[vdW-DF3-opt1] K₂MgZrS₄ [P2/m]: volume = 22.4 Å³/atom
[r2SCAN meta-GGA] La2HfZrO7 [Cm], at 5 GPa: volume = 13.2 Å³/atom
[GGA-PBEsol] Mg2SeS [P3m1], 3 + 3 superlattice: mean lattice thermal conductivity at 300 K = 9.624 W/(m K), lattice thermal conductivity across the c axis at 300 K = 12.14 W/(m K), lattice thermal conductivity along the c axis at 300 K = 4.589 W/(m K), mean lattice thermal conductivity at 300 K with a single isotope of each element = 10.07 W/(m K)
[GAM] ordered BaPdTe₀.₇₅Se₀.₂₅ [Imm2]: formation energy = -0.96 eV/atom
[SOGGA] chalcopyrite CdSiAs2 [I-42d]: volume = 23.5 Å³/atom
[MS-B86bl] D019 Fe₃Ga [P6₃/mmc], ε_biax = -1.6% in the (10-10) plane: volume = 11.8 Å³/atom [experimental value: unstrained Fe3Ga (Pm-3m): volume = 12.45 Å³/atom (diffraction)]
[r2SCAN+SOC] Ag₂CdGeS₂Te₂ [Fmm2]: formation energy = -0.29 eV/atom
[HISS] VWCN [Amm2]: density of states within about 0.2 eV of the Fermi level = 0.066 states/eV per atom